Simulation summary

- PtCu2Al (#164): PET-MAD-S 1.6 (machine-learned potential) (remark: without LO-TO splitting) highest zone-center phonon frequency 326 cm⁻¹
- cubic antiperovskite Ca3NBi: PBEsol (remark: without LO-TO splitting) highest zone-center phonon frequency 303 cm⁻¹
- cubic TaC, (001) in-plane biaxial strain of +0.8%: r2SCAN (remark: without LO-TO splitting) highest zone-center phonon frequency 554 cm⁻¹
- Ge2Si (#141), (001) in-plane biaxial strain of +3%: PBEsol (remark: without LO-TO splitting) highest zone-center phonon frequency 382 cm⁻¹
- lonsdaleite Ge: PET-OMAD-S (machine-learned potential) (remark: without LO-TO splitting) highest zone-center phonon frequency 285 cm⁻¹ [expt.: highest zone-centre phonon 299 cm⁻¹ (4-layer polytype, powder, Raman)]
- Ru2RhPt (#99): r2SCAN (remark: without LO-TO splitting) highest zone-center phonon frequency 221 cm⁻¹
- γ-MoC: PBEsol (remark: without LO-TO splitting) highest zone-center phonon frequency 612 cm⁻¹
- Ag3Rh (#187): r2SCAN (remark: without LO-TO splitting) highest zone-center phonon frequency 191 cm⁻¹
- MgSb2 (I4/mcm): PBEsol (remark: without LO-TO splitting) highest zone-center phonon frequency 269 cm⁻¹
- rock-salt MgSe (#225): PBE (remark: without LO-TO splitting) highest zone-center phonon frequency 174 cm⁻¹
- half-Heusler ZrRuSb: LDA (remark: without LO-TO splitting) highest zone-center phonon frequency 189 cm⁻¹
- VZr2N3 (#139): PBEsol (remark: not the ground state; without LO-TO splitting) highest zone-center phonon frequency 656 cm⁻¹